First-principles data

Within vdW-DF-cx, M'-YTaO4 [P2/c] is found to have an atomic volume of 12.2 Å^3/atom. As measured, it has a volume of 12.22 Å³/atom (diffraction).
YBCO (Ba2YCu3O7) was studied in revTPSS, where its elastic stiffness c33 equals 170 GPa, its elastic stiffness c44 equals 55.3 GPa and its elastic stiffness c66 equals 89.5 GPa.
Cu2PbO2 [C2/c] was studied in r²SCANh, where its theoretical energy band gap equals 1.57 eV. In the lab, it shows a band gap of 1.7 eV (powder, optical measurement).
Within vdW-DF3-opt2, ZnErCsTe3 [Cmcm] is found to have a unit-cell edge length a of 4.350 angstrom, a lattice constant b of 16.647 angstrom and a cell parameter along the c axis of 11.509 angstrom. In experiments on it, a = 4.36, b = 16.706, c = 11.534 Å (153 K, diffraction, on the paper's own axes).
xenotime YbPO4 was studied in BEEF-vdW, where its unit-cell edge length a equals 6.974 angstrom and its cell parameter along the c axis equals 6.092 angstrom. Measurements on YbPO4 (I41/amd) find a = 6.809, c = 5.964 Å (diffraction).
CuBiOSe [P4/nmm] was studied in revTPSS, where its elastic stiffness c33 equals 95.9 GPa, its elastic stiffness c44 equals 36.7 GPa and its elastic stiffness c66 equals 48.8 GPa.
cubic BSb (based on the r2SCAN crystal structure) was studied in QSGW with the vertex, where its theoretical Eg (direct) equals 3.35 eV.
WOCl4 [I4] was studied in revPBE+D3 (remark: D3 may have made this false), where its highest Γ-point phonon frequency including LO-TO splitting equals 892 1/cm.